PBE+D3 run on Ag3Zn3Ge2 in Pmm2, +0.8% biaxial strain in the (001) plane finished: calculated band gap = 0.00 eV
HSE06@PBE run on Pb2 S1 Se1 in P4/mmm finished: calculated band gap = 0.61 eV; vs measured: PbS0.5Se0.5 (alloy, Fm-3m): band gap 0.33 eV (300 K)
DFT (PBEsol) run on Li4 Mg2 Si1 Sn1 in Cmm2, uniaxial strain ε = +1% along [001] finished: calculated band gap = 0.00 eV
PBE0 run on As1 In3 P2 in P3m1, +2% equibiaxial strain in (0001), other strain components zero finished: calculated band gap = 1.66 eV
PBE0 run on Si1 Sn1 in Imm2 finished: calculated band gap = 1.07 eV
HSE06@PBE run on Ca3 P1 Sb1 in Pmm2, -2.25% isotropic strain within the (010) plane finished: calculated band gap = 0.75 eV
GW (G0W0@PBEsol) run on zinc-blende ZnSe in F-43m, -0.5% biaxial strain in the (001) plane finished: calculated band gap = 2.07 eV; vs measured: unstrained ZnSe (zincblende, F-43m): band gap 2.7 eV (298 K)
RPBE run on Hf1 Nb1 O4 in P-4m2, uniaxial strain ε = +2% along [001] finished: calculated band gap = 0.00 eV
DFT (LDA) run on Ba1 Sb2 in P2_1/m finished: calculated band gap = 0.00 eV
DFT (PBEsol) run on InAlSbAs in Pmm2 finished: calculated band gap = 0.19 eV
optB86b-vdW run on B1 N2 Sb1 in P-6m2, at the lattice parameters of AlBN2 finished: calculated band gap = 0.00 eV
vdW-DF-cx run on HfGeCSi in P3m1 finished: calculated band gap = 0.00 eV
PBE+D3 run on In2GaN3 in P3m1 finished: calculated band gap = 0.00 eV
DFT (PBE) run on Ag1 Br4 Cu1 Rb1 in I-4m2 finished: calculated band gap = 0.00 eV
GW (G0W0@PBE) run on CdI2-type MgBr2 in P-3m1, +1% equibiaxial strain in (0001), other strain components zero finished: calculated band gap = 6.33 eV; vs measured: unstrained MgBr2 (P-3m1): band gap 8.2 eV
HSE06@PBE run on As2 Sb2 Se1 Te5 in Pm, +0.5% isotropic strain within the (001) plane (remark: doubtful: the k-points may have missed a band edge, or a crossing of bands) finished: calculated band gap = 0.33 eV